LDA gives LaSiO [R-3m] a calculated bandgap energy of 0.00 eV.
HSE06 gives MgSi2As2Br2 [R-3m] a calculated bandgap energy of 2.11 eV.
HSE06 predicts that SnPo [P213] has a calculated bandgap energy of 0.94 eV.
HSE06 predicts that Y3AlTe4Se2 [Cmc21] has a calculated bandgap energy of 1.60 eV.
r2SCANh gives Bi3TaO7 [Cmcm] a calculated bandgap energy of 3.11 eV.
r2SCANh gives LiGaAl3P3Se2 [Cmc21] a calculated bandgap energy of 2.83 eV.
HSE06 predicts that GaGe2AsH2Cl2 [P3m1] has a calculated bandgap energy of 1.64 eV.
r2SCAN+rVV10 predicts that Ta2NbN4 [I4/mmm] has a calculated bandgap energy of 0.00 eV.
Experimentally, Mg0.25Zn0.75O (alloy, wurtzite, P63mc) has a band gap of 3.8 eV (film, 300 K, optical absorption). TASK predicts that ordered Mg0.25Zn0.75O [P-43m] has a calculated bandgap energy of 2.75 eV.
HSE06 gives CaCeAs2 [R-3m] a calculated bandgap energy of 1.10 eV.
DD-r2SCANH with spin-orbit coupling gives CuAu2TaTe4 [P-42m] a calculated bandgap energy of 1.45 eV.
HSE06 gives Li2CuSb [P63/mmc] a calculated bandgap energy of 0.00 eV.
HSE06 gives Cs2HgZn2SiTe6 [C2/c] a calculated bandgap energy of 1.61 eV.
r2SCAN+rVV10 predicts that Ho4Sb3 [I-43d] (remark: 4f levels left out) has a calculated bandgap energy of 0.00 eV.
HSE06 gives HgGeSe3 [P2221] a calculated bandgap energy of 1.59 eV.
DD-r2SCANH gives Li2Mg12ScAlO16 [R-3m] a calculated bandgap energy of 8.86 eV.
In experiments on Nb2O5 (orthorhombic, Pbam), the band gap is 3.5 eV. HSE06 gives niobium pentoxide [C2/m] a calculated bandgap energy of 4.14 eV.
TASK gives PtSnS4 [P2/c] a calculated bandgap energy of 1.83 eV.
r2SCAN predicts that NbWSi4N8 [Pmma] has a calculated bandgap energy of 0.00 eV.
r2SCAN+U gives AlIr5V6O24 [Imm2] a calculated bandgap energy of 0.88 eV.
DD-r2SCANH with spin-orbit coupling gives Cs2AlRe(CN)6 [Fm-3m] a calculated bandgap energy of 4.67 eV.
HSE06 gives CaDyTiNbO4N2 [Pc] (remark: 4f levels left out) a calculated bandgap energy of 2.62 eV.
r2SCAN predicts that SiO(O2) [C2/c] has a calculated bandgap energy of 4.52 eV.
HSE06+D3 predicts that AgMg2GaSe4 [Pmn21] has a calculated bandgap energy of 2.70 eV.